Bi3Te2Se (space group P3m1) was studied in PET-OMat-S+D3(BJ) (machine-learned potential), where its bulk modulus equals 38 GPa.
Within SevenNet-l3i5 (machine-learned potential), TeMoO6 (space group No. 99) is found to have a bulk modulus of 144 GPa.
Within SevenNet-l3i5 (machine-learned potential), NaScPd6O8 (space group No. 200) is found to have a bulk modulus of 147 GPa.
Ge7SeTe6 (space group No. 146) was studied in DFT-PBEsol, where its bulk modulus equals 41 GPa.
Ga2AlP2Sb (space group P3m1) (on the lattice of Ga2AlAs2Sb) was studied in SevenNet-0 (machine-learned potential), where its bulk modulus equals 33 GPa.
TlSbSn2O6 (space group No. 38) was studied in MACE-MPA-0 (machine-learned potential), where its bulk modulus equals 105 GPa.
TiWCoAl5 (space group No. 123) was studied in EAM (force field), where its bulk modulus equals 120 GPa.
Within DFT (LDA), Nb4C3N (space group No. 221) is found to have a bulk modulus of 334 GPa.
Ni was studied in DFT (r2SCAN), where its bulk modulus equals 220 GPa. As measured, it has a bulk modulus of 186 GPa (fcc).
Within DFT-PBEsol, vacancy-ordered double perovskite Cs2PtCl6 (space group Fm-3m) is found to have a bulk modulus of 12 GPa.
YGa3 (space group No. 221) was studied in DFT-PBEsol, where its bulk modulus equals 76 GPa.
MnZnO2 (space group P3m1) was studied in MACE-MPA-0 (machine-learned potential) (remark: not the ground state), where its bulk modulus equals 109 GPa.
GePdO2 (space group P4/mmm) was studied in DFT-PBEsol, where its bulk modulus equals 144 GPa.
Within DFT (LDA), ordered CdS0.5Te0.5 (space group No. 160) is found to have a bulk modulus of 52 GPa.
Within DFT-PBEsol, fluorite-type PtGa2 (space group Fm-3m) is found to have a bulk modulus of 130 GPa.
Within PET-OMAD-S+D3(BJ) (machine-learned potential), cubic KTaO3 is found to have a bulk modulus of 200 GPa. In the lab, KTaO3 (Pm-3m) shows a bulk modulus of 235 GPa (cubic perovskite, adiabatic).
Within PET-MAD-S 1.6 (machine-learned potential), Tl2BC2 (space group No. 139) is found to have a bulk modulus of 62 GPa.
Co2AgCu (space group No. 187) was studied in EAM (force field), where its bulk modulus equals 141 GPa.
B2 NiAl (space group Pm-3m) was studied in DFT-PBE, where its bulk modulus equals 158 GPa. In the lab, it shows a bulk modulus of 158 GPa.
Ti3Mo3Al2C4 (space group No. 164) was studied in PET-MAD-S 1.6 (machine-learned potential), where its bulk modulus equals 162 GPa.
Within DFT-PBE, wurtzite BeTe (space group P63mc) (remark: doubtful) is found to have a bulk modulus of 119 GPa. Experiment gives BeTe (F-43m) a bulk modulus of 66.8 GPa.
cubic GaN was studied in PET-MAD-S 1.6 (machine-learned potential), where its bulk modulus equals 189 GPa. As measured, GaN (hexagonal, P63mc) has a bulk modulus of 210 GPa (Voigt average of measured single-crystal stiffnesses).
Mg2AgZn (space group Fm-3m) was studied in PET-OMAD-S (machine-learned potential), where its bulk modulus equals 62 GPa.
Sb2Te3 (space group No. 166) was studied in SevenNet-l3i5+D3(BJ) (machine-learned potential), where its bulk modulus equals 40 GPa. Measurements on it find a bulk modulus of 30.2 GPa (powder, high-pressure X-ray diffraction).
Al5N3P2 (space group No. 166) was studied in PET-OMat-S (machine-learned potential), where its bulk modulus equals 162 GPa.
Within GFN1-xTB (tight binding), NbS2 (space group P-3m1) is found to have a bulk modulus of 79 GPa. As measured, NbS2 (phase not stated) has a bulk modulus of 57 GPa.
K3LiCr2O8 (space group No. 164) was studied in PET-OMat-S+D3(BJ) (machine-learned potential), where its bulk modulus equals 37 GPa.
Within MACE-MPA-0 (machine-learned potential), HfZrAlN3 (space group No. 156) is found to have a bulk modulus of 224 GPa.
In2GaN2As (space group No. 44) was studied in PET-OMAD-S+D3(BJ) (machine-learned potential), where its bulk modulus equals 110 GPa.
Within PBE+D3, ordered AlP0.5As0.5 (space group No. 160) is found to have a bulk modulus of 77 GPa.
AuMn (space group No. 221) was studied in DFT (r2SCAN) (remark: not the ground state), where its bulk modulus equals 128 GPa.
ScGaAl2O6 (space group No. 146) was studied in MACE-MPA-0 (machine-learned potential), where its bulk modulus equals 200 GPa.